| Formula | Symmetry | Case | Method | Remark | Result | measured |
|---|---|---|---|---|---|---|
| V₅GeSi₂ | Fmmm | - | r2SCAN | - | Wulff-shape surface energy Σγ_hkl A_hkl/ΣA_hkl 2.34 J m-2; Wulff area fraction of the main facet family 30 %; flatness of the Wulff construction 1.118; elongation of the equilibrium crystal habit 1.01; sphericity of the Wulff shape 0.98; formation energy of a 5 nm nanoparticle -0.331 eV/atom | - |
| KV₃O₈ | P2₁/m | - | HSE06 | - | calculated energy gap 3.46 eV | band gap = 1.91 eV (powder, diffuse reflectance) |
| InV₃O₉ | C2/c | - | r²SCAN+U | - | surface V_O formation energy 3.24 eV | - |
| trirutile V₂WO₆ | - | - | r2SCAN | - | calculated minimum direct band gap 0.24 eV; calculated band gap including spin-orbit coupling 0.22 eV | - |
| PdGe₆₄ | R3̄m | point defect Fᵢ | a hydrogen-like model (on r²SCAN's band mass) | a hydrogen-like estimate | acceptor transition level of the defect above the valence band maximum (HSE06) 0.02 eV; depth of the deepest CTL from the closest band edge (HSE06 hybrid functional) 0.02 eV | - |
| Li₅Ti₇O₁₆ | Pnnm | point defect Va_O⁰ | r2SCAN | - | vacancy-induced change in total magnetic moment 0.81 μ_B | - |
| VCo₂B₄ (112) surface | Immm | - | RPBE | - | E_ads(H) from RPBE -0.36 eV; energy of adsorption of OH (GGA-RPBE) -0.42 eV; RPBE adsorption energy of H relative to that of OH 0.06 eV | - |
| Li₁₈Ta₁₇ReO₃₆ | Cm | - | r2SCAN | - | mean atomic volume 9.5 A^3/atom | - |
| TaSe₄ | P4/mcc | - | PBEsol | - | calculated energy gap 0.00 eV | - |
| As2SeS2 | P21/c | - | r²SCAN+rVV10 | - | E_f -0.17 eV/atom | - |
| CoGa₂Al₆ (101̄0) surface | P6̄2m | no spin | r2SCAN | - | work function φ 4.31 eV | - |
| TiGe | Pnma | - | r2SCAN | - | E_f -0.63 eV/atom | - |